[PET-OMat-S (machine-learned potential)] Si₃GeSn₂ [P3m1] (remark: without LO-TO splitting): highest zone-center phonon frequency = 438 cm⁻¹
[PBEsol] ordered Hf₀.₂₅Zr₀.₇₅Se₂ [P4̄3m]: density = 6.473 g/cm³, mean distance to the nearest neighbour = 2.657 Å, lattice constant a = 6.527 Å, mean distance from the Se site to its 2 nearest neighbours = 2.732 Å
[PBEsol] Ag₂NiSn [Pmm2]: lattice constant a = 4.542 Å, lattice constant b = 5.906 Å, lattice constant c = 4.822 Å, density = 10.10 g/cm³, mean distance to the nearest neighbour = 2.760 Å, shortest distance from Ni to its first shell of neighbours = 2.754 Å
[PBE+D3(BJ)] HfS₃ [P2₁/m], +3% (001) biaxial strain: volume = 21 Å³ per atom
[PET-OMAD-S (machine-learned potential)] ScPS₄ [I4̄] (remark: doubtful: it relaxed to a cell whose proportions differ from the given one's by over 8%): lowest optical phonon at the zone centre (negative if imaginary) = 96.92 cm⁻¹
[PET-OMAD-S (machine-learned potential)] Re₂MoO₉ [Cmmm]: shear modulus (Hill average) = 111.6 GPa, Young's modulus (Hill average) = 277.6 GPa
[SevenNet-l3i5 (machine-learned potential)] Ge2Si [P3m1], +1.5% biaxial strain in the (0001) plane: energy relative to the unstrained cell = 4.323 meV/atom, mean in-plane stress, positive in tension = 2.005 GPa
[PBE] YSc₂In₂N₅ [R3m], -1.5% (0001) biaxial strain: volume = 12 Å³ per atom
[PBEsol] LaNdCuO4 [I4mm]: volume = 13 Å³ per atom
[PET-MAD-S 1.6+D3(BJ) (machine-learned potential)] Sb₂Te₃ [R3̄m], -3% (0001) biaxial strain: lowest optical phonon at the zone centre (negative if imaginary) = 52.41 cm⁻¹
[PET-OMAD-S (machine-learned potential)] PdNiSi₂ [P2₁/m], +1% (001) biaxial strain: energy relative to the unstrained cell = 1.873 meV/atom, mean in-plane stress, positive in tension = 2.280 GPa
[PBE] TiVSi₂ [Pmmm], strained +3.6% in shear between [100] and [010]: density of states within about 0.2 eV of the Fermi level = 0.720 states/eV per atom, mean Fermi velocity = 3.724 10⁵ m/s, energy relative to the unstrained cell = 9.456 meV/atom, shear stress = 6.160 GPa
[PBE+D3(BJ)] TaSbBr [P3m1], fixed TaSbI cell: density of states within about 0.2 eV of the Fermi level = 0.812 states/eV per atom, mean Fermi velocity = 3.313 10⁵ m/s
[PBEsol] Cd₂Co₃Ni₃C₂ [P4̄m2]: calculated band gap = 0.0 eV
[r2SCAN] α-Ge₃N₄: formation energy = -0.2 eV per atom [expt.: Ge3N4 (phase not stated): formation enthalpy -15.1 kcal/mol (298 K)]
[r²SCAN+rVV10] WRu₃ [Pm3̄m], fixed NbRu₃ cell: bulk modulus = 301 GPa
[PBE] rocksalt ScN [Fm3̄m]: volume = 11 Å³ per atom [expt.: volume 10.94 Å³/atom (diffraction)]
[PET-OMAD-S (machine-learned potential)] layered perovskite Sr2MoO4 [I4/mmm], -1.5% biaxial strain in the (001) plane: energy relative to the unstrained cell = 6.318 meV/atom, mean in-plane stress, positive in tension = -5.112 GPa
[HSE03] ZrSnSSe₃, 2D slab (remark: doubtful: the run may have ended in a false, metastable or unconverged electronic or spin state): calculated band gap = 0.0 eV
[PET-MAD-S 1.6 (machine-learned potential)] ZrGe₃Si₂N₈ [C2]: formation energy = -0.7 eV per atom
[PBEsol] CuFeOSe [P3m1] (remark: not the ground state): density of states within about 0.2 eV of the Fermi level = 0.637 states/eV per atom, mean Fermi velocity = 2.251 10⁵ m/s, spin polarisation near the Fermi level = -52.66 %, largest spin moment on one atom = 3.614 μB
[PBEsol] CoPdGeSi [Pm]: density of states within about 0.2 eV of the Fermi level = 0.366 states/eV per atom
[PBE] Sn₃PbSi [R3m]: calculated band gap = 0.0 eV
[GLLB-SC] Bi2WO6 [Cmce] (remark: doubtful): hole mass (harmonic mean over directions) = 2.570 m_e